DFT results

compound; symmetry; case; functional; remark; volume [Å³ per atom]; expt.
D019 Ti₃In; P6₃/mmc; -; DFT (r2SCAN); -; 18; -
orthorhombic ordered Cs₀.₂₅Rb₀.₂₅Li₀.₅Br; Amm2; -; DFT (r2SCAN); -; 33; -
orthorhombic Ag₂Al; Cmcm; -; DFT (r2SCAN); -; 16; -
monoclinic zirconium oxide; C2/m; -; DFT (LDA); -; 14; ZrO2 (P21/c): volume 11.70 Å³/atom (diffraction)
tetragonal rubidium aluminate; I4̄2d; -; MACE-MPA-0 (machine-learned potential); -; 16; RbAlO2 (Fd-3m): volume 15.47 Å³/atom (diffraction)
monoclinic Cd₅ZnS₄Se₂; Cm; -; hybrid DFT (HSE06); -; 26; -
TiN; Pm-3m; -; SCAN; doubtful: the cell isn't fully relaxed; 12; TiN (Fm-3m): volume 9.51 Å³/atom (diffraction)
cubic Y₂RhPd; Fm3̄m; -; DFT-PBEsol; -; 20; -
orthorhombic MgCdZnTe₃; Imm2; -; DFT (r2SCAN); -; 32; -
Y3Sc2Ga2N7; R-3m; -; DFT (r2SCAN); -; 12; -
rhombohedral InAl₂BP₄; R3m; at 16 GPa; PET-OMat-S (machine-learned potential); -; 17; -
orthorhombic ScMnFe₂Co₂; Imm2; -; DFT (r2SCAN); -; 13; -
CaMgAu2Ga; F222; -; DFT-PBEsol; -; 21; -
Ag2ZnSnS4; I-42m; -1% biaxial strain in the (110) plane; DFT (r2SCAN); -; 23; -
orthorhombic TiMoGe₂Si₂; Amm2; +2% uniaxial strain along [001]; SOGGA; -; 14; -
orthorhombic AuSn₂; Pnnm; +3% biaxial strain in the (010) plane; rev-vdW-DF2; -; 26; unstrained AuSn2 (Pbca): volume 23.88 Å³/atom (diffraction)